Calculated properties

PtNiSi (platinum nickel silicide) (P3m1), +2.4% [1-100] uniaxial strain by r2SCAN -> intrinsic resistivity at 300 K 11 micro-ohm cm [lab value: unstrained PtNiSi (P-62m): resistivity = 273 μΩ cm (polycrystal, 300 K, four-probe)]
Hf4GaSnN2 (P-6m2) by r2SCAN -> intrinsic resistivity at 300 K 24 micro-ohm cm
ZrNbV2Ge2 (P4mm) by PBEsol -> intrinsic resistivity at 300 K 25 micro-ohm cm
TaMoN2 (tantalum molybdenum nitride) (Pmm2) by PBEsol -> intrinsic resistivity at 300 K 20 micro-ohm cm